When alpha-Ca is calculated with r²SCAN+D3, the isotropic shear modulus is 9.11 GPa, the Young's modulus (isotropic average) is 23.4 GPa, the isotropic Poisson's ratio is 0.285, the elastic modulus C11 is 23.0 GPa, the elastic modulus C12 is 15.7 GPa and the elastic modulus C13 is 15.7 GPa. In experiments on it, the shear modulus is 7.5 GPa (fcc), the Young's modulus is 20.59 GPa, the Poisson's ratio is 0.31 (fcc, polycrystal, derived from measured elastic moduli), the C11 is 28 GPa and the C12 is 16 GPa (single crystal).
When TiB (Pnma) is calculated with DFT (PBE), the mean atomic volume is 11 Å^3/atom. Experiment gives TiB (Pnma) a volume of 10.67 Å³/atom (diffraction).
When ZnSc2S4 (Fd-3m) is calculated with B3LYP, the computed bandgap energy is 2.0 eV. Experimentally, it has a band gap of 2.07 eV (powder, diffuse reflectance).
We ran SCAN on alpha-Al2O3 (R-3c) and found that its computed smallest direct band-gap energy Eg,dir is 7.19 eV. Experiment gives it a band gap of 8.7 eV (hR10, ceramic, >99% purity).
When orthorhombic W3Al2O12 (No. 60) is calculated with vdW-DF-cx, the mean atomic volume is 15 Å^3/atom.
When tetragonal BaTiO3 (P4mm) is calculated with r2SCAN meta-GGA, the ΔEf is -3.4 eV per atom. Experiment gives it a formation enthalpy of -1660 kJ/mol (298 K, Barin's thermochemical tables).
We ran revPBE+D3 on orthorhombic LaTe3 (No. 63) and found that its ΔEf is -1.1 eV per atom.
When orthorhombic Ag2SO4 (No. 70) is calculated with r²SCAN+D4, the mean atomic volume is 13 Å^3/atom. As measured, Ag2SO4 (Fddd) has a volume of 13.40 Å³/atom (diffraction).
When hexagonal Co3CeB2 (No. 191) is calculated with HSE06 hybrid DFT, the Debye temperature is 537 K. Experiment gives it a Debye temperature of 278 K (calorimetric, specific heat).
When lacunar spinel V4AlS8 (No. 216) is calculated with PBE+U, the μ_spin(V) is 1.69 μ_B.
We ran HSE06 hybrid DFT on Pb2Nb2O3(SeO3)4 (C2/c) and found that its a-axis lattice constant is 26.674 Å, its b-axis lattice constant is 7.141 Å, its unit-cell parameter c is 7.751 Å and its lattice angle β is 94.52 degrees.
When orthorhombic V4KO10 (No. 63) is calculated with vdW-DF-cx (remark: without LO-TO splitting), the ω_max(Γ) is 1051 cm⁻¹.